## ZnAl₂GeN₄ (Pm), keeping the ZnAl₂SnN₄ lattice
HSE06 results
lowest Γ-point phonon frequency excluding acoustic modes (imaginary reported as negative): 149.5 cm⁻¹

## Hf₃RuN₄ (Cmmm)
HISS results
remark: doubtful: the cell's symmetry or starting geometry may have kept it from a lower structure
mean atomic volume: 11.4 Å³/atom

## SrCaCd₂Sn₂ (P3m1)
HSE06 results
average DOS within approximately ±0.2 eV of the Fermi level: 0.065 states/eV per atom
G_Hill: 31.71 GPa
Hill-averaged Young's modulus: 76.34 GPa
C11: 93.69 GPa
C12: 34.92 GPa
C13: 20.79 GPa

## C15 NbCo2 (Fd-3m), +1% uniaxial strain along [111]
HSE06 results
mean atomic volume: 12.3 Å³/atom
experimental value: unstrained NbCo2 (Fd-3m): volume = 12.95 Å³/atom (diffraction)

## K₄PdPtS₄ (Cm)
r2SCAN-L results
mean atomic volume: 24.9 Å³/atom

## Na₂SrO₂ (P3̄m1)
PBEsol results
lowest Γ-point phonon frequency excluding acoustic modes (imaginary reported as negative): 133.7 cm⁻¹
mean phonon thermal conductivity κph at a temperature of 300 K: 4.208 W/(m K)
lattice thermal conductivity perpendicular to the c axis at 300 K: 4.678 W/(m K)
κL,c(300 K): 3.268 W/(m K)
average lattice thermal conductivity of the isotopically pure crystal at 300 K: 4.213 W/(m K)

## Sr₄Sc₄In₃Ga (I4mm), uniaxial ε_[110] = +2%, ε⊥ = 0
r2SCAN results
average DOS within approximately ±0.4 eV of the Fermi level: 0.595 states/eV per atom
elastic strain energy: 2.960 meV atom⁻¹
uniaxial stress (tension positive): 1.512 GPa

## MoSeTe (R3m)
vdW-DF-cx results
C33: 49.19 GPa
C44: 22.27 GPa
polycrystalline Poisson's ratio ν (Hill average): 0.205

## CuNiP (F-43m)
r2SCAN results
average DOS within approximately ±0.2 eV of the Fermi level: 0.549 states/eV per atom
Fermi velocity averaged over the Fermi surface: 6.746 10⁵ m/s
direction-averaged Drude plasma frequency: 7.400 eV
product of resistivity and electron mean free path, averaged over directions: 6.279 10⁻¹⁶ Ω m²

## Li2SnBr6 (R-3), at 4 GPa
vdW-DF3-opt1 results
mean atomic volume: 22.6 Å³/atom

## V₂CuAl (P4/mmm)
HSE06 results
bulk modulus B0: 169 GPa

## Na4Au2PBi (Amm2)
r2SCAN results
orientationally averaged effective hole mass (harmonic average): 0.400 m₀

## 3R-YCuO₂, under +1.5% shear between [112̄0] and [11̄00]
r2SCAN results
computed Eg^dir: 2.985 eV

## In6PAs4Sb (Pmm2)
r2SCAN results
mass density: 5.432 g/cm³
average nearest-neighbor distance ⟨dNN⟩: 2.648 Å
lattice constant a: 4.354 Å
b lattice parameter: 4.354 Å
length of lattice vector c: 18.41 Å
mean distance d_avg of the 4 nearest atoms from the In site: 2.664 Å

## open-framework silicon (Si24), (010) in-plane biaxial strain of +0.5%
PBEsol results
computed Eg^dir: 0.484 eV
experimental value: unstrained Si (Cmcm): smallest direct gap = 1.51 eV (single crystal, optical absorption)

## K₂LuInO₄ (P2/m)
AM05 results
computed band gap: 2.43 eV

## NiAg4Cu2 (I4/mmm)
PBEsol results
C33: 133.4 GPa
C44: 69.66 GPa
polycrystalline Poisson's ratio ν (Hill average): 0.354
longitudinal sound speed in the polycrystalline material: 4.323 km s⁻¹
transverse sound velocity vt of the polycrystalline aggregate: 2.056 km s⁻¹
elastic Debye temperature θD: 277.0 K

## Pd₆GeSi₂ (P6̄2m)
PBEsol results
mean atomic volume: 14.2 Å³/atom

## zirconium monotelluride (ZrTe) (Pnma), keeping the TiTe lattice
PET-OMat-S (machine-learned potential) results
remark: without LO-TO splitting
maximum zone-center phonon frequency (no LO-TO splitting): 267 cm⁻¹

## Mo₂CuAl (P4/mmm)
PET-OMat-S (machine-learned potential) results
remark: without LO-TO splitting
maximum zone-center phonon frequency (no LO-TO splitting): 337 cm⁻¹

## Ba₂N₂F (C2/c), (001) in-plane biaxial strain of -1%
r2SCAN results
lowest Γ-point phonon frequency excluding acoustic modes (imaginary reported as negative): 68.43 cm⁻¹

## GaCl2I (C2/m), at 6 GPa
HSE06+D3 results
d_max from I to its first coordination shell: 2.437 Å
ΔV/V0: -30.59 %

## Sr₂HfSe₄ (I4/mmm)
PBEsol results
C44: 12.51 GPa
polycrystalline Poisson's ratio ν (Hill average): 0.327
longitudinal sound speed in the polycrystalline material: 3.870 km s⁻¹
transverse sound velocity vt of the polycrystalline aggregate: 1.963 km s⁻¹
elastic Debye temperature θD: 214.3 K

## δ-AuSn (P6₃/mmc), under biaxial strain of +2.4% in the (0001) plane, other dimensions fixed
r2SCAN results
average DOS within approximately ±0.2 eV of the Fermi level: 0.329 states/eV per atom
Fermi velocity averaged over the Fermi surface: 11.84 10⁵ m/s
average in-plane stress (σxx + σyy)/2 (tensile > 0): 3.987 GPa